Calculated properties

Formula	Space group	System	experimental value	Functional	Remark	Result
MnNiO2	Pmmn, orthorhombic	-	-	r2SCAN+U	-	formation energy from the elements -1.60 eV atom⁻¹
LuInO3	R-3	-	-	r2SCAN+rVV10	-	formation energy from the elements -2.87 eV atom⁻¹
CdCaN	P4/nmm, tetragonal	-	-	PBEsol	-	electron-phonon resistivity at 300 K 16.5 μΩ cm
KPH2	Imm2, orthorhombic	-	-	G0W0@r2SCAN	-	min. E_g^dir (G0W0, r2SCAN start) 4.34 eV; energy of the minimum direct gap above E_g in r²SCAN-based G₀W₀ 0.00 eV
SnPb2F6	P-1, triclinic	-	-	r2SCAN+rVV10	-	crystallographic density D_x 7.39 g/cc; cohesive energy per atom 4.17 eV atom⁻¹
half-Heusler PtMgSb	F-43m, cubic	-	-	PBEsol	-	magnetic moment per atom 0.00 Bohr magnetons per atom
BaHgO2	R-3m	-	-	DD-r2SCANH with spin-orbit coupling	-	theoretical energy gap 5.16 eV
LaBr3(ClO2)2	P2/m	-	-	r2SCAN+rVV10	-	theoretical difference between the minimum direct gap and the fundamental band gap of the freestanding monolayer 0.02 eV; isolated-layer ionization energy IE (work function if metallic) 5.76 eV; work function difference ΔΦ between the two faces of a free-standing layer 0.00 eV; theoretical bandgap difference ΔE_g (isolated layer minus bulk crystal) 0.93 eV; 2D magnetization M_2D of a freestanding layer 0 μB per nm²
Re2GeB2	P-3m1, trigonal	-	-	a learned potential, which relaxed it where DFT didn't	-	MLFF-relaxed volume 11.43 Å³/atom; E_form (relaxed and evaluated with an ML potential) -0.079 eV atom⁻¹; energy above hull after MLIP-only relaxation 178 meV atom⁻¹
LuB2C2	P4/mbm, tetragonal	-	volume = 9.76 Å³/atom (diffraction)	PBEsol, at 300 K with vibrations	-	V(300 K) from PBEsol including phonons 9.60 Å³/atom
ReWTe2	P-4m2, tetragonal	-	-	r2SCAN+rVV10	-	formation energy from the elements 0.35 eV atom⁻¹
ε-molybdic oxide	-	-	MoO3 (Pnma): density = 4.69 g/cm³ (298 K)	r2SCAN+D4	-	crystallographic density D_x 4.76 g/cc
cerium disilicide	P6/mmm, hexagonal	-	-	r2SCAN	-	mean atomic volume 19.7 Å³/atom
PdAs	P63/mmc, hexagonal	-	-	r2SCAN	-	formation energy from the elements -0.29 eV atom⁻¹
InBr3	C2/m	gap: G0W0, wavelength: 230, thickness: 500	-	r2SCAN+rVV10 with independent particles and G0W0's gap, at long wavelengths	-	index of refraction n(λ → ∞) at the independent-particle level 1.92; zero-frequency birefringence at the independent-particle level 0.022
Sn2Zr5Sc	I4/mmm, tetragonal	-	-	r2SCAN	-	theoretical energy gap 0.00 eV
lithium nickel dioxide	C2/m, monoclinic	-	-	r2SCAN	the magnetic order is undecided	magnetic moment per atom 0.25 Bohr magnetons per atom
SnSc3B	Pm-3m, cubic	-	-	a learned potential, Reuss's bound at 300 K, on a structure that the potential relaxed and DFT didn't	-	MLFF Reuss bound on the bulk modulus at T = 300 K 86 GPa
In3Cs	I-4m2, tetragonal	-	-	derived from G0W0@r2SCAN (with r2SCAN's spin-orbit coupling added)	-	theoretical G0W0+SOC band-gap mismatch relative to a target of 0.95 eV 0.70 eV
Bi4K5	C2/m, monoclinic	-	-	r2SCAN+rVV10	-	theoretical energy gap 0.00 eV
Sc4Ir7Si6	Im-3m	-	-	PBEsol	-	mean linear thermal expansion coefficient at 300 K (full QHA, PBEsol) 8.0 10⁻⁶/K; magnitude ratio of negative to positive mode contributions to the CTE at 300 K (PBEsol) 0.0 %
Sn2Pb3K3SiH3	P31m, trigonal	-	-	r2SCAN+rVV10	-	magnetic moment per atom 0.00 Bohr magnetons per atom
NbMoO6H	P21, monoclinic	-	-	r2SCAN, static, by perturbation theory	-	powder d_eff in the static limit 8.30 pm/V; static SHG coefficient d for parallel polarizations in the optimal direction 13.19 pm/V
CdCs4C16	P-3m1, trigonal	wavelength: 633, thickness: 10	-	PBEsol, from the optical spectrum	-	plasma frequency of the conduction electrons 2.75 eV
LiUO5B	P1, triclinic	-	-	r2SCAN+rVV10	-	position of the strongest Raman peak above 50 cm⁻¹ 780 cm^-1; Raman scattering efficiency of the strongest peak above 50 cm⁻¹ 625.3 10⁻⁹ per cm and steradian; total Raman scattering efficiency above 50 cm⁻¹ (excluding LO modes) 1237.2 10⁻⁹ per cm and steradian; area fraction of the most intense Raman band among all bands above 50 cm⁻¹ (excluding longitudinal modes) 51 %; highest Γ-point phonon frequency without LO–TO splitting 1342 cm^-1
CdAgLaAs2	P3m1, trigonal	gap: HSE06, wavelength: 2000, thickness: 500	-	an independent-particle absorption spectrum (r2SCAN+rVV10, shifted to HSE06's gap)	-	theoretical offset of the absorption edge above E_g 0.14 eV; polarization-dependent absorption edge shift 0.37 eV; abs. coeff. (2000 nm) 0.00 per μm; theoretical maximum solar cell efficiency for a film 500 nm thick 28.3 %; index of refraction n for 2000 nm light 3.85; birefringence Δn at 2000 nm 0.080
Sr2Ba2Sb2O	I4/mmm, tetragonal	-	-	r2SCAN	-	formation energy from the elements -1.86 eV atom⁻¹
bismuth metasilicate	Aem2, orthorhombic	-	-	r2SCAN	-	formation energy from the elements -1.97 eV atom⁻¹
Nb5N7	Immm, orthorhombic	-	-	r2SCAN	-	formation energy from the elements -1.10 eV atom⁻¹
ZrMgN2	I41/amd, tetragonal	-	-	r2SCAN+rVV10	-	theoretical energy gap 0.98 eV
AlTlS2	I-4m2, tetragonal	-	-	HSE06	-	theoretical direct band gap 3.02 eV
W2InCsO8	P-3, trigonal	-	-	HSE06	-	theoretical direct band gap 6.38 eV